| Formula | Symmetry | System | Method | Remark | Result | measured |
|---|---|---|---|---|---|---|
| tetragonal Cu2HfSe4Zn | #82 | - | MACE-MPA-0 (machine-learned potential) | - | bulk modulus 57 GPa | - |
| orthorhombic AsIMo | #62 | at 4 GPa | LDA | - | electronic DOS in a window of about ±0.4 eV centered on the Fermi energy 0.547 states/eV per atom | - |
| tetragonal Pt2Si (diplatinum silicide) | #139 | - | r2SCAN | - | volume per atom 15.5 A^3/atom | volume 15.49 Å³/atom (diffraction) |
| SrPd2As2 | I4/mmm | - | rSCAN | - | electronic DOS in a window of about ±0.2 eV centered on the Fermi energy 0.378 states/eV per atom | - |
| orthorhombic BiCl2N2Nb | #65 | - | SCAN | doubtful: the k-mesh, or the interpolation on it, may be too coarse | electronic DOS in a window of about ±0.2 eV centered on the Fermi energy 0.185 states/eV per atom | - |
| Heusler Co2GeMn | - | - | PBE | - | electronic DOS in a window of about ±0.2 eV centered on the Fermi energy 0.333 states/eV per atom; average Fermi velocity 4.952 10⁵ m/s; spin polarisation near the Fermi level 96.34 %; highest spin moment of any atom 2.973 μ_B | ordered moment 3.6 μB (L21, for Mn) |
| tetragonal BiO3Ru | #99 | - | PBE | - | calculated E_gap 0.00 eV | - |
| Sc5AlN6 | P-3m1 | - | MACE-MPA-0 (machine-learned potential) | - | volume per atom 11.0 A^3/atom | - |
| cubic lanthanum aluminate | #221 | -0.8% biaxial strain in the (001) plane | GW (G0W0@PBE) | - | calculated E_gap 4.71 eV | unstrained LaAlO3 (R-3c): band gap 5.6 eV (single crystal, optical measurement) |
| Ni2HfTiO6 | R3 | - | LDA+U | - | net spin moment 0.40 Bohr magnetons per atom | - |
| trigonal HgPb4S6Sn | #164 | - | r²SCAN+rVV10 | - | effective mass of electrons 0.18 m_0 | - |
| trigonal I6Pb2Zn | #156 | - | PBEsol | doubtful: it includes the strain energy of another functional's geometry | heat of formation -0.74 eV/atom | - |
| YHfC4 | Pmmm | -1% biaxial strain in the (001) plane | PET-OMat-S (machine-learned potential) | - | volume per atom 10.3 A^3/atom | - |
| rhombohedral Ge3Si | #160 | +1.2% shear strain between [0001] and [11-20] | PBE | - | minimum optical phonon frequency ω_min at the Γ point (imaginary modes negative) 68.60 cm⁻¹ | - |
| SiO2 | P6222 | +1.5% biaxial strain in the (0001) plane | MACE-MPA-0+D3(BJ) (machine-learned potential) | - | strain energy per atom 2.803 meV per atom; mean in-plane normal stress in the tension-positive convention 2.147 GPa | - |
| tetragonal PtS7Sn3Zr | #107 | - | PW91 | - | calculated E_gap 0.00 eV | - |
| V2S5 | Cmmm | - | PBE | - | maximum first-shell S–neighbour separation r_max 2.422 Å | - |
| thenardite-type silver sulfate | - | -1% biaxial strain in the (100) plane | mBJ | doubtful | harmonic mean of the directional hole effective masses 1.937 m_0 | - |
| tetragonal HfO8Si2Zr | #119 | -1.5% biaxial strain in the (001) plane | PET-OMAD-S (machine-learned potential) | - | strain energy per atom 6.107 meV per atom; mean in-plane normal stress in the tension-positive convention -6.077 GPa | - |
| hexagonal GaI3O9 | #173 | +1.2% biaxial strain in the (0001) plane | PBE | - | volume per atom 15.6 A^3/atom | unstrained GaI3O9 (P63): volume 14.56 Å³/atom (290 K, diffraction) |
| GeIn2Te4 | - | two-dimensional (2D) nanosheet | WC | - | calculated E_gap 0.00 eV | - |
| rhombohedral Al2SSe | #160 | - | PET-OMAD-S+D3(BJ) (machine-learned potential) | - | stiffness matrix element C44 14.50 GPa | - |
| orthorhombic Cr2MoN3 | #71 | - | MACE-MPA-0 (machine-learned potential) | - | volume per atom 9.1 A^3/atom | - |
| Cu2InAlO4 | P-3m1 | -1.6% biaxial strain in the (0001) plane | HSE03 | - | calculated E_gap 1.77 eV | - |
| rhombohedral Cd3SSe2 | #146 | +3% biaxial strain in the (0001) plane | GLLB-SC | - | effective mass of electrons 0.12 m_0 | - |
| tetragonal InNaO | #123 | - | PBEsol | - | ρ 5.125 g cm⁻³; mean nearest-neighbor separation 2.271 Å; a 3.349 Å; lattice parameter c 4.445 Å; average of the 2 shortest interatomic distances from the Na site 2.368 Å | - |
| HfZrO4 | P-4m2 | -1.6% biaxial strain in the (001) plane | PBE | - | volume per atom 11.1 A^3/atom | - |
| monoclinic GePd4Si3 | #6 | - | PBE | - | ρ 7.832 g cm⁻³; mean nearest-neighbor separation 2.467 Å; a 5.667 Å; lattice parameter b 3.498 Å; lattice parameter c 6.231 Å; conventional unit cell angle β 90.00 deg | - |
| orthorhombic ClCsI2Pb | #47 | at 1 GPa | WC | - | volume per atom 39.5 A^3/atom | - |
| HfSe4V | - | two-dimensional (2D) nanosheet | PBEsol | - | a 3.514 Å; lattice parameter b 6.103 Å; mean nearest-neighbor separation 2.540 Å; distance between the outermost atomic planes 3.228 Å | - |
| Sr2HfFeO6 | Fm-3m | spins ferromagnetic | revPBE | - | volume per atom 12.6 A^3/atom | - |
| monoclinic CCrNV | #8 | - | PBEsol | not the ground state | heat of formation -0.53 eV/atom | - |